At the r²SCAN level, a dilute solid solution of ruthenium in Ta4C2N (R-3m) shows an enthalpy of solution of Ru of 1.30 eV, a ΔH_sol(Ru) at saturation of 1.56 eV and a Ru-induced volume change per dopant atom of -2.7 Å³. According to r²SCAN+D4, TaNbS4 (Pmmn) has a formation enthalpy of -1.23 eV atom⁻¹. According to r²SCAN+rVV10, the (101) face of Bi2GaBa (I4/mmm) has a surface formation energy of 0.46 J/m2. According to r²SCAN+rVV10, Th3P4-type Th3As4 has an elongation of the equilibrium crystal habit of 1, an equilibrium crystal shape (ECS) flatness of 1, a mean surface energy of the equilibrium morphology of 1.38 J/m2, an E_form (5 nm NP) of -1.303 eV atom⁻¹ and an equilibrium crystal shape (ECS) sphericity Ψ of 0.985. At the r²SCAN level, the (10-10) face of Sc2AuAgO4 (P-3m1) shows an E_ads(H2O) of -0.86 eV. According to r²SCAN, Ni4Co4Fe (I4/mmm) has a maximum local magnetic moment of 3.01 μB, a magnetization of 1.55 T, an absolute spin polarisation at the Fermi level of 74 % and an E(lowest non-FM order) − E(FM) of 95 meV per magnetic atom. At the r²SCAN level, the (102) face of SnRh4Sb (Pmc2_1) shows a r2SCAN molecular adsorption energy of H2O of -0.55 eV. According to r²SCAN+rVV10, NiAs-type BiPt has an average formation energy E_f for a vacancy set of 1.16 eV. At the PBEsol level, baddeleyite-type TaON shows a calculated Eg (direct) of 2.12 eV. In experiments on TaON (P21/c), the smallest direct gap is 2.67 eV (powder, optical). At the r²SCAN level, the (11-21) face of Ir3GdB2 (P6/mmm) shows a work function Φ of 4.51 eV. According to HSE06, ZnCsP (P4/nmm) has a calculated Eg (direct) of 0.83 eV. According to HSE06, HfGeTe3 (Pnma) has a magnetic moment per atom of 0.00 Bohr magnetons per atom.